Computed values

Calculations on the BeSiAsP(010) surface (Cc) with r2SCAN yield a specific surface energy of 1.1 J m-2.
With r2SCAN, we obtain for NaCoSi (P4/nmm) a formation energy of -0.2 eV per atom.
Calculations on the (110) surface of Heusler Co2ZrSn (Fm-3m) with r2SCAN (remark: on (110), N next to Co and Zr, H to Co) yield a r²SCAN barrier height ΔE‡ for dissociating adsorbed NH3 of 0.74 eV and a r2SCAN transition-state energy for NH3 dissociation of -0.42 eV.
Calculations on CaLi6Te4 (P4_2/nmc) with optB86b-vdW yield a formation energy of -1.1 eV per atom.
With r2SCAN, we obtain for ZrHf2LiSe6 (P-31m) a magnetic moment per atom of 0.0 Bohr magnetons per atom.
Calculations on the NiN2O6(011) surface (P2_1/c) with r2SCAN+U yield a specific surface energy of 0.4 J m-2.
With r2SCAN, we obtain for TbNdCs2Te4 (Pmma) a formation energy of -1.7 eV per atom.
Calculations on the La3Ca2Ge3(0001) surface (P6_3/mcm) with PBEsol yield an E_vac − EF of 2.5 eV.
With r2SCAN, we obtain for the Sn3Ir8Ti13O3(10-17) surface (R-3m) a specific surface energy of 1.8 J m-2.
Calculations on Sr3SnSeS3 (R3m) with r2SCAN yield a mass density of 4.06 g cm⁻³, an energy relative to competing phases of 24 meV atom⁻¹ and an E_coh per atom of 4.44 eV per atom.
With r2SCAN+rVV10, we obtain for the MoCd8Hg2CuTe8Se4(101) surface (Cm) (remark: may be polar) a specific surface energy of 0.4 J m-2.
Calculations on Mg4ZnO5 (Cmcm) with HSE06 yield a magnetic moment per atom of 0.0 Bohr magnetons per atom.
With r2SCAN, we obtain for Al3MoHf2 (P6_3/mmc) a square root of the Fermi-surface average of v_F² of 2.37 10⁵ m/s, a Drude plasma frequency for E ∥ a of 2.24 eV, a plasma energy along the b direction of 2.24 eV and a c-axis plasma frequency of 3.12 eV.
With HSE06, we obtain for MgSnP2 (I-42d) a theoretical Eg^dir of 2.10 eV.
Calculations on SnHgK2S4 (I-42m) (compare: mixture) with LDA yield a V0 (LDA) of 23.56 Å3/atom and an energy of formation ΔEf (DFT-LDA) of -0.785 eV per atom.
With r2SCAN, we obtain for LaUPt2 (Pmmn) a mass density of 13.17 g cm⁻³, an energy relative to competing phases of 5 meV atom⁻¹, an E_coh per atom of 6.24 eV per atom and a total density of states (TDOS) at EF of 0.84 per eV per atom.
With r2SCAN, we obtain for Ni5KGe3 (P4/mmm) a magnetic moment per atom of 0.0 Bohr magnetons per atom.
Calculations on WHf2Sc6C8 (Cm) with r2SCAN yield a mass density of 6.66 g cm⁻³, an energy relative to competing phases of 54 meV atom⁻¹, an E_coh per atom of 6.90 eV per atom and a total density of states (TDOS) at EF of 0.04 per eV per atom.
With r2SCAN, we obtain for the Rh5Ge3(0001) surface (R-3m) a r2SCAN energy change on adsorption of CH4 without dissociation of -0.11 eV.
With an estimate of Ce³⁺'s light (PBEsol ΔSCF and a learned potential's force constants, scaled to measurement), we obtain for AlYLiPN4 (I-4) an estimated Ce³⁺ 5d–4f photoluminescence (PL) energy of 2.44 eV.
Calculations on CaHg2Cd2O5HCl (R-3m) with HSE06+D3 yield a theoretical VBM–CBM gap of 2.6 eV.
With r2SCAN, we obtain for HgCeK2F8 (P4/n) a magnetic moment per atom of 0.0 Bohr magnetons per atom.
With HSE06, we obtain for InAuCuTi (I-4m2) a mass density of 10.40 g cm⁻³.
With r2SCAN, we obtain for V2Zn3O8 (P2_1/c) an elastic shear modulus of 27 GPa and a Young modulus of 71 GPa.
With r2SCAN0, we obtain for NbPd7Zn7KF48 (P1) a magnetic moment per atom of 0.0 Bohr magnetons per atom.
Calculations on Ti19Zn10O48 (C2) with HSE06 yield a formation energy of -2.7 eV per atom.
Calculations on Rh4In3Li2NaF24 (R-3) with r2SCAN yield a volume per atom of 13 Å3/atom.
Calculations on the Ga2Zr(11-22) surface (P6_3/mmc) with r2SCAN yield an E_vac − EF of 4.1 eV.
With r2SCAN, we obtain for BaThPt4 (F-43m) a volume per atom of 20 Å3/atom.
With HSE06, we obtain for Be2TeO5 (C2/c) a theoretical Eg^dir of 4.65 eV and a theoretical band gap including spin-orbit coupling of 4.55 eV.
Calculations on Al2BeThYSi3 (P3m1) with r2SCAN yield a mass density of 4.97 g cm⁻³, an energy relative to competing phases of 42 meV atom⁻¹, an E_coh per atom of 4.87 eV per atom and a total density of states (TDOS) at EF of 0.29 per eV per atom.
With RPBE, we obtain for the (0001) surface of CuGeSbTe (R3m) (slab: large) (remark: relaxed again to a volume 9% larger than its try's) a DFT-RPBE adsorption energy E_ads of H of 0.61 eV, a ΔE_CO* (RPBE) of -0.53 eV and a ΔE_H* − ΔE_CO* from RPBE of 1.13 eV.